{"compound": "half-Heusler AlLiSi", "method": "DFT (r2SCAN)", "lattice parameter a [Å]": 5.910, "volumetric mass density [g/cm³]": 1.995, "mean nearest-neighbour (NN) spacing [Å]": 2.559, "lab value": "a = 5.93 Å (experimental value quoted from Pearson's Handbook)"}
{"compound": "GeC", "space_group": "R-3m", "system": "biaxially strained by -2.4% in the (0001) plane", "method": "DFT-PBEsol", "elastic stiffness coefficient c44 [GPa]": 87.44, "strain-induced change in total energy [meV/atom]": 21.24, "⟨σ_∥⟩ (tension positive) [GPa]": -12.00, "Poisson's ratio ν_H in the Hill approximation": 0.226, "polycrystalline longitudinal sound velocity [km/s]": 7.867, "transverse acoustic velocity v_T in polycrystalline form [km/s]": 4.682}
{"compound": "cubic ZnSe", "method": "Stillinger-Weber (force field)", "cell volume per atom [Å^3/atom]": 22.8, "lab value": "volume = 22.76 Å³/atom (diffraction)"}
{"compound": "rock-salt KCl", "space_group": "Fm-3m", "method": "DFT-PBEsol", "Hill shear modulus [GPa]": 10.17, "aggregate Young's modulus Y (VRH) [GPa]": 25.92, "elastic stiffness coefficient c11 [GPa]": 45.15, "elastic stiffness coefficient c12 [GPa]": 6.15, "elastic stiffness coefficient c44 [GPa]": 6.37, "Poisson's ratio ν_H in the Hill approximation": 0.274, "lab value": "shear modulus = 10 GPa, Young's modulus = 24 GPa (298 K, forged single crystal), C11 = 39.8 GPa (rock-salt, single crystal, 293 K), C12 = 7 GPa (single crystal, ultrasonic), C44 = 6.3 GPa (300 K), Poisson's ratio = 0.27 (sylvite, isotropic polycrystal average)"}